Formula	Space group	Case	Theory	Remark	Result	measured
ordered GaP₀.₅Sb₀.₅	#156	under biaxial strain of -2% in the (0001) plane	BLYP	-	volume 26.4 Å³ per atom	-
Co₇Pd₃	#156	uniaxial [11̄00] strain of +1%	MEAM (force field)	-	volume 12.4 Å³ per atom	-
BeGa₂O₄	#11	under biaxial strain of +1.2% in the (001) plane	DFT-PBE	-	volume 11.8 Å³ per atom	-
L21 AuAgZn₂	-	under biaxial strain of +1.6% in the (001) plane	DFT-PBEsol	-	calculated band gap 0.00 eV	-
TiWCo4	F-43m	-	EAM (force field)	-	shear modulus (Hill average) 75.81 GPa; Young's modulus (Hill average) 201.2 GPa; elastic constant C11 273.3 GPa; elastic constant C12 154.1 GPa; elastic constant C44 89.05 GPa; Poisson's ratio (Hill average) 0.327	-
TiVC₂	#227	-	SevenNet-l3i5 (machine-learned potential)	-	energy of formation -0.69 eV per atom	-
BaNbAsO6	P312	-	HSE06@PBE	-	calculated band gap 3.78 eV	-
TaWS₂Se₂	#156	under biaxial strain of +0.5% in the (0001) plane	DFT (r2SCAN)	-	calculated band gap 0.00 eV	-
V₂HfSi	#225	-	DFT-PBE	doubtful	density of states within about 0.2 eV of the Fermi level 1.026 states/eV per atom; mean Fermi velocity 1.873 10⁵ m/s	-
Ru2RhCo	Pmm2	+2% biaxial strain in the (001) plane	PET-OMat-S (machine-learned potential)	-	volume 13.5 Å³ per atom	-
InAl₅N₆	#146	-	DFT-PBEsol	-	energy of formation -1.24 eV per atom	-
MnTe	#194	under biaxial strain of +3% in the (112̄0) plane	MACE-MPA-0 (machine-learned potential)	-	volume 24.7 Å³ per atom	unstrained MnTe (Fm-3m): volume 26.73 Å³/atom (diffraction)
antifluorite Li₂Te	#225	+2.25% [001] uniaxial strain, lateral dimensions fixed	rSCAN	without LO-TO splitting	top optical phonon 295 cm⁻¹	-
Na₄AsBr	#139	under biaxial strain of -1% in the (001) plane	DFT-PBEsol	-	calculated band gap 0.00 eV	-
Li₁₄Mn₂O₉	#147	-	DFT (r2SCAN)	-	largest spin moment on one atom 4.320 μB	-
In₃Au₂CuSn₆	#164	-	revPBE	-	volume 27.4 Å³ per atom	-
WTi₃O₈	#21	-	DFT-PBEsol	-	net moment 0.10 μB per atom	-
low kalsilite (KAlSiO₄)	-	-	DFT-PBEsol	-	energy of formation -2.86 eV per atom	formation enthalpy -2111.8 kJ/mol (kalsilite, 298 K)
YSc₂N₃	#164	uniaxial [0001] strain of +1%	DFT-PBE	-	volume 12.7 Å³ per atom	-
ordered Sc₀.₅In₀.₅N	#166	-	PET-OMat-S+D3(BJ) (machine-learned potential)	without LO-TO splitting	top optical phonon 567 cm⁻¹	-
ordered Sn₀.₅Si₀.₅C	#115	-	GW (G0W0 from LDA)	-	calculated band gap 1.85 eV	-
InAl₂P₃	#25	-	GFN1-xTB (tight binding)	-	volume 23.0 Å³ per atom	-
Si-III	-	under biaxial strain of +2% in the (001) plane	EDIP (force field)	-	energy relative to the unstrained cell 2.499 meV/atom; mean in-plane stress, positive in tension 1.108 GPa	-
BiTeCl	-	two-dimensional crystal, εxx = +1.6%, other strain components zero, x ∥ shortest lattice vector	DFT-PBEsol	doubtful	electron affinity 4.21 eV	-